{"formula": "Rb3Tb2DyTe6", "sg": "C2/m, no. 12", "xc": "HSE06", "remark": "4f levels left out", "calculated band gap [eV]": 1.9}
{"formula": "Ba3Sn2Sb4", "sg": "C2/c, no. 15", "xc": "r2SCAN + spin-orbit coupling", "valence spin splitting [meV]": 0.00, "valence spin splitting coefficient α [eV Å]": 0.00, "conduction spin splitting [meV]": 0.00, "conduction spin splitting coefficient α [eV Å]": 0.00}
{"formula": "ScCoSn3", "sg": "Cmmm, no. 65", "xc": "r2SCAN", "electrons per atom (filled shells, Sc 3d)": 1.8, "band centre from the Fermi level (filled shells, Sc 3d) [eV]": -1.61, "electrons per atom (filled shells, Co 3d)": 8.1, "band centre from the Fermi level (filled shells, Co 3d) [eV]": -1.44, "electrons per atom (filled shells, Sn 5s)": 1.4, "band centre from the Fermi level (filled shells, Sn 5s) [eV]": -7.77}
{"formula": "stannite CuZn2InS4", "sg": "I-42m, no. 121", "xc": "r2SCAN", "electron density of states mass [m_e]": 0.17, "effective density of conduction states at 300 K [per cm³]": 1.8e+18, "distance to the next conduction band [eV]": 1.50, "hole mass [m_e]": 1.1, "hole density of states mass [m_e]": 2.3, "effective density of valence states at 300 K [per cm³]": 8.7e+19}
{"formula": "Pd5Pt6In", "sg": "Immm, no. 71", "xc": "r2SCAN", "interband ε2 (0.5 eV)": 128, "interband ε2 (0.75 eV)": 73, "interband ε2 (1 eV)": 52, "interband ε2 (1.25 eV)": 39, "interband ε2 (1.5 eV)": 30, "interband ε2 (2 eV)": 19}
{"formula": "HfBi4", "sg": "P4/mcc, no. 124", "xc": "r2SCAN+rVV10", "interband ε2 (0.5 eV)": 84, "interband ε2 (0.75 eV)": 53, "interband ε2 (1 eV)": 36, "interband ε2 (1.25 eV)": 28, "interband ε2 (1.5 eV)": 27, "interband ε2 (2 eV)": 25}
{"formula": "Li2AcUF8", "sg": "I-4, no. 82", "xc": "r2SCAN+U shifted to the HSE06 gap", "refractive index at long wavelengths": 1.56, "electronic permittivity": 2.42, "refractive index at 589 nm": 1.57, "birefringence at long wavelengths": 0.030, "birefringence at 589 nm": 0.038, "Abbe number": 39}
{"formula": "RbSrNbS4", "sg": "P2_1/m, no. 11", "xc": "r2SCAN", "r2SCAN gap without the coupling [eV]": 2.45}
{"formula": "MgRh6B5", "sg": "C2/m, no. 12", "xc": "r2SCAN", "absorption of a small sphere in water (400 to 700 nm) [μm²/μm³]": 13, "absorption of a small sphere in water (700 to 1350 nm) [μm²/μm³]": 5.0}
{"formula": "EuBN2", "sg": "R-3c", "observed": "volume 11.67 Å³/atom (293 K, diffraction)", "xc": "r2SCAN", "volume [Å³/atom]": 12}
{"formula": "Y2AgZn7", "sg": "P-4m2, no. 115", "xc": "r2SCAN", "electrons per atom (filled shells, Y 4d)": 2.6, "band centre from the Fermi level (filled shells, Y 4d) [eV]": -1.91, "electrons per atom (filled shells, Ag 4d)": 9.8, "band centre from the Fermi level (filled shells, Ag 4d) [eV]": -5.17, "electrons per atom (filled shells, Zn 3d)": 10, "band centre from the Fermi level (filled shells, Zn 3d) [eV]": -7.45}
{"formula": "SrV2(PO4)2·2H2O", "sg": "C2/m, no. 12", "xc": "r2SCAN+U", "calculated band gap [eV]": 3.0}
{"formula": "FeSbTe", "sg": "Pmn2_1, no. 31", "xc": "r2SCAN", "mean Bader charge (Fe) [e]": 0.19, "mean Bader charge (Sb) [e]": 0.09, "mean Bader charge (Te) [e]": -0.28}
{"formula": "Zr2PtSi2", "sg": "Immm, no. 71", "xc": "r2SCAN", "states at Fermi level with spin-orbit coupling [per eV per atom]": 0.48, "cohesive energy with spin-orbit coupling [eV/atom]": 6.22}
{"formula": "Sr2Rh4Sn3As", "sg": "P-4m2, no. 115", "xc": "r2SCAN", "interband ε2 (3 eV)": 7.8, "interband ε2 (5 eV)": 6.2}
{"formula": "ordered CdGeAs1.5P0.5", "sg": "C2, no. 5", "xc": "r2SCAN+rVV10", "electron density of states mass [m_e]": 0.045, "effective density of conduction states at 300 K [per cm³]": 2.4e+17, "distance to the next conduction band [eV]": 0.92, "hole mass [m_e]": 0.23, "hole density of states mass [m_e]": 0.27, "effective density of valence states at 300 K [per cm³]": 3.6e+18}
{"formula": "distrontium divanadate", "sg": "P-1, no. 2", "xc": "r2SCAN", "hole mass (at 38° from b) [m_e]": 2.5, "hole mass (at 28° from a) [m_e]": 6.0, "hole mass (at 40° from the normal to the bc plane) [m_e]": 15}
{"formula": "ZnTaO3F", "sg": "P-1, no. 2", "xc": "r2SCAN", "elastic constant (C44) [GPa]": 32.0, "elastic constant (C55) [GPa]": 41.3, "elastic constant (C66) [GPa]": 27.1, "elastic constant (C14) [GPa]": 15.5, "elastic constant (C15) [GPa]": 11.6, "elastic constant (C16) [GPa]": -13.3}
{"formula": "Hf3Sn", "sg": "P6_3/mmc, no. 194", "xc": "r2SCAN", "resistivity times mean free path along worst axis [×10⁻¹⁶ Ω m²]": 21.8}
{"formula": "Cr2Ti3Sb(PO4)6", "sg": "P1, no. 1", "xc": "r2SCAN+U", "energy above hull [meV/atom]": 91, "density [g/cm³]": 3.38, "formation energy with spin-orbit coupling [eV/atom]": -2.543}
{"formula": "NdCoSb2", "sg": "P4/nmm", "xc": "r2SCAN", "mean Bader charge (Nd) [e]": 1.52, "mean Bader charge (Co) [e]": -0.23, "mean Bader charge (Sb) [e]": -0.65}
{"formula": "ScNiRuSn", "sg": "F-43m, no. 216", "xc": "r2SCAN", "electrons per atom (filled shells, Sc 3d)": 1.9, "band centre from the Fermi level (filled shells, Sc 3d) [eV]": -2.51, "electrons per atom (filled shells, Ni 3d)": 8.9, "band centre from the Fermi level (filled shells, Ni 3d) [eV]": -2.43, "electrons per atom (filled shells, Ru 4d)": 7.6, "band centre from the Fermi level (filled shells, Ru 4d) [eV]": -2.29}
{"formula": "BaPdCuSn2", "sg": "P4/nmm, no. 129", "xc": "r2SCAN", "formation energy [eV/atom]": -0.6}
{"formula": "La3Zn2Si2", "sg": "C2/m", "xc": "r2SCAN", "mean interband ε2 from 800 to 2500 nm": 27}